formula	space group	case	theory	remark	result	measured
CrGaNbVO8	Cm, No. 8	-	DFT-PBEsol	-	heat of formation -2.2 eV atom⁻¹	-
KRb3Cl4F4	Amm2, No. 38	-	HSE03	-	calculated band gap 4.4 eV	-
Zr2TiAg	P4_2/mmc, No. 131	-	PET-MAD-S 1.6 (machine-learned potential)	-	elastic modulus C44 31.62 GPa; Hill-averaged Poisson ratio 0.327; aggregate compressional wave velocity V_P 4.667 km s⁻¹; transverse elastic wave velocity in the polycrystal 2.365 km s⁻¹; Debye temperature from elastic constants 292.1 K	-
Pd2AuAl	P4/mmm, No. 123	-	DFT-HSE06	-	average volume per atom 15 A^3/atom	-
InGa7Sb8	R3m, No. 160	-	DFT-r2SCAN	without LO-TO splitting	highest-frequency Γ mode without LO–TO splitting 228 cm^-1	-
ZnSiN2	I-42d, No. 122	-	DFT (LDA)	-	elastic modulus C13 182.9 GPa; elastic modulus C33 313.0 GPa; elastic modulus C44 180.1 GPa; Hill-averaged Poisson ratio 0.269; aggregate compressional wave velocity V_P 8.800 km s⁻¹; transverse elastic wave velocity in the polycrystal 4.948 km s⁻¹	-
ZrSHBr	Cm, No. 8	-	r2SCAN+D3(BJ)	-	average volume per atom 18 A^3/atom	-
Mo4ZnInC2	P-6m2, No. 187	-	DFT-r2SCAN	-	intrinsic resistivity at 300 K 28 μΩ·cm	-
PtCoSi	F-43m	-	DFT-PBEsol	-	intrinsic resistivity at 300 K 4 μΩ·cm	-
BaCdOPo	P6_3mc, No. 186	-	DFT-PBEsol	doubtful: two programs disagree under PBEsol	ε_s 14	-
Sr4NBiO	I4mm, No. 107	-	DFT-HSE06	-	calculated smallest valence-to-conduction band gap at the same k-point 0.935 eV	-
Sr2Li2MgO2Se2	I4/mmm, No. 139	-	DFT-r2SCAN	-	average volume per atom 17 A^3/atom	-
Al3B2P3As2	R3m, No. 160	+1.5% biaxial strain in the (0001) plane	DFT-r2SCAN	-	ΔE vs. the undeformed cell 5.044 meV per atom; mean in-plane normal stress in the tension-positive convention 2.949 GPa	-
2H-SiC	P6_3mc, No. 186	-1.2% uniaxial strain along [1-100]	rSCAN	-	average volume per atom 10 A^3/atom	unstrained SiC (P63mc): volume = 10.34 Å³/atom (diffraction)
Ba3GeO5	P-43m, No. 215	-	rigid-ion Morse (force field)	-	average volume per atom 20 A^3/atom	-
MgTe	R-3m, No. 166	-1% uniaxial strain along [11-20]	r2SCAN+D3(BJ)	-	ΔE vs. the undeformed cell 0.381 meV per atom; σ_uniaxial (tensile > 0) -0.370 GPa	-
CoNiZn2	P4/mmm, No. 123	-	HSE03	-	average volume per atom 12 A^3/atom	-
CdCl2	R-3m, No. 166	-	rVV10	-	average volume per atom 25 A^3/atom	-
HgIn2Se2Te2	C2, No. 5	-	DFT-r2SCAN	-	minimum optical phonon frequency ω_min at the Γ point (imaginary modes negative) 35.55 cm^-1	-
Ga2Al3	R-3m	-	r2SCAN+SOC	-	calculated band gap 0.0 eV	-
MgNi2Ga	P6_3/mmc, No. 194	-	DFT-PBEsol	-	bulk modulus B 104 GPa	-
Cs3KH4O4	P1, No. 1	-	evGW@r2SCAN	-	calculated smallest valence-to-conduction band gap at the same k-point 6.933 eV	-
Bi2O2Se	I4/mmm, No. 139	-	PET-OMAD-S (machine-learned potential)	-	Hill shear modulus 30.33 GPa; Young's modulus (Voigt–Reuss–Hill average) 81.21 GPa; elastic modulus C11 180.3 GPa; elastic modulus C12 63.34 GPa; elastic modulus C13 35.48 GPa; elastic modulus C33 139.0 GPa	Young's modulus = 59.9 GPa
Sn2Ge5C	Cmm2, No. 35	-	DFT-r2SCAN	-	N(E) within ~0.2 eV of E_F 0.098 states/eV per atom	-
Y4AsP2Se	P2/m, No. 10	-	WC	-	calculated band gap 0.0 eV	-
Cu2InAlOSe3	P1, No. 1	-	DFT-PBEsol	-	minimum optical phonon frequency ω_min at the Γ point (imaginary modes negative) 43.71 cm^-1	-
PdO2	R-3m	-	HSE06+D3	-	theoretical density 6.612 g/cm^3; mean nearest-neighbour (NN) spacing 1.990 angstrom; unit cell dimension a 3.025 angstrom; lattice constant c 13.16 angstrom; mean distance d_avg of the 6 nearest atoms from the Pd site 1.990 angstrom	PdO2 (rutile, P42/mnm): density = 7.44 g/cm³ (powder, pycnometric)
Mo3W5	I-4m2, No. 119	-	DFT-r2SCAN	-	calculated band gap 0.0 eV	-
MoFe2Ni	P4/mmm	at 2.5 GPa	DFT-PBEsol	-	magnetic moment 0.4 μB/atom	-
Hg4ZnSe2Te3	R3m	-1% biaxial strain in the (11-20) plane	LC-ωPBE+SOC	-	ΔE vs. the undeformed cell 1.851 meV per atom; mean in-plane normal stress in the tension-positive convention -1.003 GPa	-
K3AlP2	Ibam	+2.4% biaxial strain in the (001) plane	vdW-DF-cx	-	ΔE vs. the undeformed cell 4.672 meV per atom; mean in-plane normal stress in the tension-positive convention 1.055 GPa	-
LaAgGa2Al	Imm2, No. 44	-	DFT-PBEsol	-	aggregate compressional wave velocity V_P 4.542 km s⁻¹; transverse elastic wave velocity in the polycrystal 2.489 km s⁻¹; Debye temperature from elastic constants 303.6 K	-